Fe2RuAl3 (P4/mmm) was studied in DFT (PBEsol) (remark: without LO-TO splitting), where its highest-frequency Γ mode without LO–TO splitting equals 348 cm^-1.
Within MACE-MPA-0 (machine-learned potential), Sr4NiPtCu2P4 (Imm2) (under biaxial strain of +2% in the (001) plane) is found to have a lowest optical phonon frequency at Γ (imaginary shown as negative) of 62.68 cm^-1.
Within DFT (r2SCAN), HfCo3Al2 (P4/mmm) is found to have a lowest optical phonon frequency at Γ (imaginary shown as negative) of 107.6 cm^-1.
SrCuGaN (P4/nmm) was studied in PET-MAD-S 1.6 (machine-learned potential), where its Voigt–Reuss–Hill shear modulus equals 33.80 GPa, its Young's modulus E in the Hill approximation equals 89.10 GPa, its elastic modulus C11 equals 121.1 GPa, its elastic modulus C12 equals 49.47 GPa, its elastic modulus C13 equals 66.02 GPa and its elastic modulus C33 equals 135.1 GPa.
Pb4F4I3Br (I4mm) was studied in rVV10, where its mean atomic volume equals 26.2 Å^3/atom.
Within SG4, In2SiGeS6 (Cm) (remark: doubtful) is found to have a directional harmonic mean hole mass ⟨1/mh*⟩⁻¹ of 0.664 m0.
Within DFT (PBEsol), chalcopyrite CuGaSe2 (pressurized to 2 GPa) (remark: without LO-TO splitting) is found to have a highest-frequency Γ mode without LO–TO splitting of 254 cm^-1. Experimentally, CuGaSe2 (chalcopyrite, I-42d) at ambient pressure has a highest zone-centre phonon of 273 cm⁻¹ (single crystal, E mode, Raman).
L12 Ni3Sn (Pm-3m) was studied in DFT (PBEsol), where its mean atomic volume equals 12.4 Å^3/atom. Experimentally, it has a volume of 13.03 Å³/atom (diffraction).